Q: What does r2SCAN give for Rb2Mn2OSe2 in I4/mmm?
A: The average volume per atom is 23.1 Å³ per atom.

Q: What does r2SCAN give for tetragonal ScCu2O4 in #88?
A: The average volume per atom is 9.9 Å³ per atom.

Task: estimate the r2SCAN result for rhombohedral NiCo2Y in #166.
Answer: average volume per atom 14.4 Å³ per atom

Q: What does r2SCAN+U give for monoclinic Mo2CrO8 in #12?
A: The average volume per atom is 14.4 Å³ per atom.

Task: estimate the HSE06 result for double perovskite MoTiSr2O6 in #225.
Answer: average volume per atom 12.3 Å³ per atom

Q: What does r2SCAN give for MgO2H2(O2) in P21/c?
A: The average volume per atom is 7.8 Å³ per atom.

Task: estimate the r2SCAN result for orthorhombic NpSc2Se6 in #63.
Answer: average volume per atom 22.8 Å³ per atom

Task: estimate the r2SCAN+rVV10 result for Sr2SnTe3 in Pmn21.
Answer: average volume per atom 35.7 Å³ per atom

Task: estimate the r2SCAN result for orthorhombic Al4NiSr in #63.
Answer: average volume per atom 18.6 Å³ per atom

Task: estimate the r2SCAN+rVV10 result for monoclinic Hg2RbBr5 in #11.
Answer: average volume per atom 32.5 Å³ per atom

Task: estimate the PBEsol result for Li2TiSiO5 in P-1.
Answer: average volume per atom 9.9 Å³ per atom

Task: estimate the r2SCAN result for cubic Cr5AlS8 in #216.
Answer: average volume per atom 18.2 Å³ per atom

Task: estimate the r2SCAN result for tetragonal Re2SrSi2 in #139.
Answer: average volume per atom 18.4 Å³ per atom

Q: What does r2SCAN+U give for tetragonal Co3Rb4O8 in #81?
A: The average volume per atom is 17.5 Å³ per atom.

Task: estimate the r2SCAN result for Nb2ReB2 in P4/mbm.
Answer: average volume per atom 12.0 Å³ per atom

Q: What does PBE give for tetragonal MoNbLiO6 in #113?
A: The average volume per atom is 11.6 Å³ per atom.

Q: What does r2SCAN give for cubic YTl2NaF6 in #225?
A: The average volume per atom is 17.1 Å³ per atom.

Task: estimate the r2SCAN result for cubic VCo2Ge in #225.
Answer: average volume per atom 11.7 Å³ per atom

Task: estimate the r2SCAN result for V3Cr2OsSi2 in C2.
Answer: average volume per atom 12.4 Å³ per atom

Task: estimate the r2SCAN result for NiPt(CN)6 in Fm-3m.
Answer: average volume per atom 20.1 Å³ per atom

Task: estimate the r2SCAN result for Li2NiZrO4 in I-4m2.
Answer: average volume per atom 9.5 Å³ per atom

Task: estimate the r2SCAN result for hexagonal W3LiCsO9 in #187.
Answer: average volume per atom 13.3 Å³ per atom

Task: estimate the r2SCAN+rVV10 result for Cs4I3Cl in P4/mmm.
Answer: average volume per atom 43.6 Å³ per atom

Task: estimate the r2SCAN result for Na3Fe2N4 in P-1.
Answer: average volume per atom 13.5 Å³ per atom

Q: What does r2SCAN give for orthorhombic HfO2 in #31?
A: The average volume per atom is 11.1 Å³ per atom.
In the lab, HfO2 (P21/c) shows a volume of 11.53 Å³/atom (diffraction).

Q: What does r2SCAN give for tetragonal EuHF3 in #129?
A: The average volume per atom is 13.8 Å³ per atom.

Task: estimate the PBEsol result for rhombohedral Sn4NdSb4 in #166.
Answer: average volume per atom 29.5 Å³ per atom

Task: estimate the r2SCAN+rVV10 result for orthorhombic BiSnHo in #63.
Answer: average volume per atom 27.4 Å³ per atom

Task: estimate the r2SCAN+rVV10 result for monoclinic Bi2Au2AgNa3 in #12.
Answer: average volume per atom 25.3 Å³ per atom

Task: estimate the r2SCAN+rVV10 result for tetragonal Lu2KF7 in #127.
Answer: average volume per atom 15.1 Å³ per atom

Q: What does r2SCAN give for CsSr2TcO6 in R3?
A: The average volume per atom is 15.8 Å³ per atom.

Task: estimate the PBE result for orthorhombic SnTa4Te in #51.
Answer: average volume per atom 20.5 Å³ per atom